Simulation summary

germanium carbide [#187] by DFT-LDA → computed band gap 0.00 eV
platinum disulfide [#164] by GFN1-xTB (tight binding) (remark: without LO-TO splitting) → highest Γ-point phonon frequency 258 cm⁻¹; vs experiment: PtS2 (P-3m1): highest zone-centre phonon 343 cm⁻¹ (film, Raman)
Sr$_2$HfTiO$_6$ [#123], +2% strain applied along the [100] axis by GGA-PBEsol → unit-cell edge length c 4.006 Å, density 6.400 g/cc, average nearest-neighbor distance ⟨d$_{NN}$⟩ 2.139 Å, shortest center-to-vertex distance in the Ti coordination polyhedron 1.955 Å, maximum first-shell bond length around titanium 2.003 Å, avg. transverse strain ε$_T$ -0.494 %
Hf2WMo2C5 [R-3m], -3% biaxial strain in the (0001) plane, other dimensions held by GGA-PBEsol → mean density of states in a window of roughly ±0.2 eV centred on E$_F$ 0.458 states/eV per atom, elastic strain energy 48.79 meV/atom, direction-averaged in-plane stress σ$_{ip}$ (positive for tension) -24.81 GPa
CuCdSn$_2$O$_6$ [#146] by AM05 (remark: doubtful: it includes the strain energy of another functional's geometry) → ΔE$_f$ -1.19 eV/atom
3C-SiC [F-43m], at 2 GPa by MEAM (force field) → atomic volume 10.3 Å3/atom; vs experiment: SiC (F-43m) at ambient pressure: volume 10.35 Å³/atom (diffraction)
La$_2$FeTiO$_6$ [#123], under 1.5 GPa by GGA-PBE → computed band gap 0.00 eV
Si$_5$C$_2$Ge$_2$Sn [#160] by r²SCAN → mean density of states in a window of roughly ±0.2 eV centred on E$_F$ 0.207 states/eV per atom
CdAs [#61] by PW91 → computed min. direct gap 0.458 eV
niningerite (magnesium sulfide), shear strain of +3.6% between the [001] and [110] directions by r²SCAN → harmonic average of the effective mass of holes over crystal directions 0.533 mₑ, elastic strain energy 4.293 meV/atom, τ 2.172 GPa
ScTaO4 [P-4m2] by HSEsol → computed band gap 3.99 eV
Mn$_2$CO [#187] by GGA-PBE → density 6.053 g/cc, average nearest-neighbor distance ⟨d$_{NN}$⟩ 2.090 Å, unit-cell edge length a 2.901 Å, unit-cell edge length c 5.189 Å, average Mn-site bond length (6 nearest neighbors) 2.120 Å
TiNbN$_2$ [#12] by GGA-PBEsol → mean density of states in a window of roughly ±0.2 eV centred on E$_F$ 0.411 states/eV per atom
zinc-blende cadmium sulphide, under 8 GPa by GW (G0W0 from PBE) → computed min. direct gap 2.408 eV; vs experiment: CdS (sphalerite, F-43m) at ambient pressure: band gap 2.4 eV
ordered In$_{0.25}$Al$_{0.75}$N [#156] by DFT-LDA → computed min. direct gap 1.356 eV
Ge3Si3N8 [C2], -4.5% uniaxial strain along [001], other dimensions held by GGA-PBEsol → average nearest-neighbor distance ⟨d$_{NN}$⟩ 1.746 Å, shortest center-to-vertex distance in the N coordination polyhedron 1.713 Å, maximum first-shell bond length around nitrogen 1.850 Å